DFT results

PBEsol gives ordered Sc$_{0.5}$In$_{0.25}$Al$_{0.25}$N in P2/m a formation enthalpy of -1.24 eV atom⁻¹.
r2SCAN gives AsCdNTh in R-3m (ε_[11-20] = -1.5%, uniaxial) a strain energy of 1.859 meV per atom and a σ (uniaxial, tension positive) of -1.904 GPa.
AM05 predicts that Co$_{6}$GaGe$_{4}$Zn in P6/mmm (remark: doubtful: it includes the strain energy of another functional's geometry) has a formation enthalpy of -0.25 eV atom⁻¹.
HSE06+D3(BJ) gives Te4Sb3AsBr4 in Cm a formation enthalpy of -0.39 eV atom⁻¹.
optB88-vdW gives C$_{4}$HfNbSi$_{2}$ in P3m1 (-1.5% equibiaxial strain in (0001)) an atomic volume of 12.6 Å^3/atom.
r2SCAN predicts that F$_{7}$KLuY in Amm2 has a CBM effective mass of 0.59 m0.
r2SCAN gives ordered In$_{0.6}$Ga$_{0.4}$As in R3m (-1.5% equibiaxial strain in (0001)) (remark: without LO-TO splitting) a highest optical phonon frequency at Γ of 267 cm⁻¹. In experiments on unstrained In0.6Ga0.4As (alloy, F-43m), the highest zone-centre phonon is 255 cm⁻¹ (far-infrared reflectivity).
PET-OMat-S (machine-learned potential) gives AlCMo$_{2}$ MAX phase a lowest optical-branch frequency at the BZ center (negative for an imaginary mode) of 70.82 cm⁻¹.
HSE06 predicts that GaNbO$_{4}$ in F-43m has a formation enthalpy of -2.45 eV atom⁻¹.
HSE06 predicts that C$_{4}$Nb$_{3}$Zr in Pmmm has a formation enthalpy of -0.77 eV atom⁻¹.
PBEsol predicts that ordered Al$_{0.75}$Ga$_{0.25}$P$_{0.5}$As$_{0.5}$ in Amm2 (ε_[100] = +0.8%, uniaxial) has an atomic volume of 21.6 Å^3/atom.
r2SCAN gives NbRu$_{5}$Si$_{4}$ in P4/mmm an atomic volume of 13.0 Å^3/atom.
PBEsol gives AlGa3N3P in Cm an atomic volume of 13.2 Å^3/atom.
LAK predicts that GaAlB2N4 in Pm (+3% biaxial strain in the (010) plane, other dimensions held) has a strain energy of 30.37 meV per atom and a mean biaxial stress (tension positive) of 19.28 GPa.
r2SCAN predicts that ordered Mg$_{0.2}$Cd$_{0.8}$Se in I-4 has a theoretical band gap of 1.47 eV.
MGGAC predicts that BeCdZn2S4 in R3m has a direction-averaged hole mass m$_{h}$ (harmonic mean) of 0.644 m0.
HSE06 gives Co$_{2}$CuTa$_{3}$ in P-3m1 a DOS within ~0.2 eV of E$_{F}$ of 0.530 states/eV per atom.
r2SCAN+rVV10 gives chi-Co$_{3}$W (ε_[0001] = -1%, uniaxial) an atomic volume of 11.2 Å^3/atom. Experimentally, unstrained Co3W (P63/mmc) has a volume of 11.69 Å³/atom (diffraction).
r2SCAN predicts that MoNbNiTa in F-43m (in the unit cell of TaNbMoRh) has a theoretical band gap of 0.00 eV.
PET-OMAD-S (machine-learned potential) gives GeSi$_{4}$Sn in I-4m2 a polycrystalline shear modulus in the Voigt-Reuss-Hill approximation of 37.39 GPa, a modulus of elasticity (Hill average) of 95.97 GPa, an elastic tensor component C$_{11}$ of 132.0 GPa, an elastic tensor component C$_{12}$ of 35.34 GPa, an elastic tensor component C$_{13}$ of 55.13 GPa and an elastic tensor component C$_{33}$ of 109.0 GPa.
PBEsol predicts that Br$_{5}$FPtTl$_{2}$ in I4mm has a CBM effective mass of 0.49 m0.
rev-vdW-DF2 predicts that 2H-Se$_{2}$W in P6$_{3}$/mmc (ε_[0001] = -3%, uniaxial) has an atomic volume of 20.1 Å^3/atom. As measured, unstrained Se2W (P63/mmc) has a volume of 20.26 Å³/atom (diffraction).
MACE-MPA-0+D3(BJ) (machine-learned potential) gives t-Se ([1-100] axis strained by +1.5%, remaining dimensions unchanged) a lowest optical-branch frequency at the BZ center (negative for an imaginary mode) of 81.56 cm⁻¹.
r2SCAN gives OTa in R-3m (in the unit cell of VO) a DOS within ~0.2 eV of E$_{F}$ of 0.328 states/eV per atom and a ⟨v$_{F}$⟩ of 10.02 10⁵ m/s.
PET-MAD-S 1.6 (machine-learned potential) predicts that AsCuZn in P6$_{3}$mc (+0.8% equibiaxial strain in (11-20)) (remark: without LO-TO splitting) has a highest optical phonon frequency at Γ of 232 cm⁻¹.
GFN1-xTB (tight binding) gives ordered AgCl$_{0.75}$Br$_{0.25}$ in I-42m (remark: without LO-TO splitting) a highest optical phonon frequency at Γ of 214 cm⁻¹.
PBEsol gives V$_{3}$W$_{2}$ in I4/mmm an atomic volume of 13.9 Å^3/atom.
r2SCAN predicts that ordered Zn$_{0.25}$Cd$_{0.5}$Hg$_{0.25}$Se in Pmm2 has a theoretical E$_{g}$ (direct) of 0.627 eV.
PBEsol predicts that AuLa$_{3}$N$_{3}$ in P4/mmm (remark: without LO-TO splitting) has a highest optical phonon frequency at Γ of 600 cm⁻¹.
HSE06 gives Ga$_{2}$P$_{3}$ScZr$_{6}$ in C2/m a theoretical band gap of 0.00 eV.
HSE06 predicts that AgCuHgSnSe4 in I-4 has a theoretical band gap of 0.25 eV.
mBEEF gives CdCl$_{6}$Cs$_{2}$Sr in Fm-3m (remark: doubtful) a direction-averaged hole mass m$_{h}$ (harmonic mean) of 2.168 m0.